Calculated properties

Within r2SCAN, In2Sn2O7 (space group Fd-3m) is found to have a calculated band gap Eg of 1.08 eV.

Lu4Ba3O9 (space group R32, no. 155) was studied in r2SCAN, where its calculated band gap Eg equals 3.60 eV. Experimentally, Lu4Ba3O9 (R3) has a band gap of 5.64 eV (powder, diffuse reflectance).

Mo2Ho2C3 (space group C2/m, no. 12) was studied in r2SCAN (remark: 4f levels left out), where its calculated band gap Eg equals 0.00 eV.

MnCeAsO (space group P4/nmm, no. 129) was studied in r2SCAN, where its calculated band gap Eg equals 0.19 eV.

Fe2C2N3H3F5 (space group C2/c, no. 15) was studied in r2SCAN, where its calculated band gap Eg equals 0.00 eV.

Within r2SCAN, Sc4Se5S (space group C2/m, no. 12) is found to have a calculated band gap Eg of 0.00 eV.

Within r2SCAN, Sr3Lu4O9 (space group R32) is found to have a calculated band gap Eg of 3.52 eV.

Within r2SCAN, BaMgP2O7 (space group P21/c) is found to have a calculated band gap Eg of 6.18 eV.

Within r²SCAN+rVV10, CuK3Se2 (space group R-3c, no. 167) is found to have a calculated band gap Eg of 2.26 eV.

Within r²SCAN+U, NaMnF3 (space group Pnma) is found to have a calculated band gap Eg of 3.89 eV.

Within r2SCAN, In2SrF8 (space group C2/m, no. 12) is found to have a calculated band gap Eg of 4.90 eV.

AgMgPO4 (space group I-4) was studied in r2SCAN, where its calculated band gap Eg equals 2.80 eV.

CoPdF6 (space group R-3) was studied in r²SCAN+U, where its calculated band gap Eg equals 1.44 eV.

CuLuO2 (space group R-3m, no. 166) was studied in r2SCAN, where its calculated band gap Eg equals 2.75 eV.

CeBaN2 (space group P63/mmc, no. 194) was studied in r2SCAN, where its calculated band gap Eg equals 0.95 eV.

WTa2Ba4O12 (space group R3m, no. 160) was studied in r2SCAN, where its calculated band gap Eg equals 3.37 eV.

Pt3V (space group Pm-3m, no. 221) was studied in r2SCAN, where its calculated band gap Eg equals 0.00 eV.

Mg2ZnBN3 (space group P63/mmc) was studied in r2SCAN, where its calculated band gap Eg equals 1.25 eV.

SrNi2(PO4)2·2H2O (space group C2/m, no. 12) was studied in r²SCAN+U, where its calculated band gap Eg equals 4.25 eV.

Ag6Te2Se (space group C2/m, no. 12) was studied in r2SCAN, where its calculated band gap Eg equals 0.00 eV.

Pt2Te3 (space group R-3m, no. 166) was studied in r²SCAN+rVV10, where its calculated band gap Eg equals 0.00 eV.

inverse spinel TiMg2O4 (space group Imma, no. 74) was studied in r2SCAN, where its calculated band gap Eg equals 3.13 eV.

WSr3N4 (space group Pmn21, no. 31) was studied in r2SCAN, where its calculated band gap Eg equals 2.47 eV.

Within r2SCAN, IrP2O7 (space group P-1, no. 2) is found to have a calculated band gap Eg of 0.51 eV.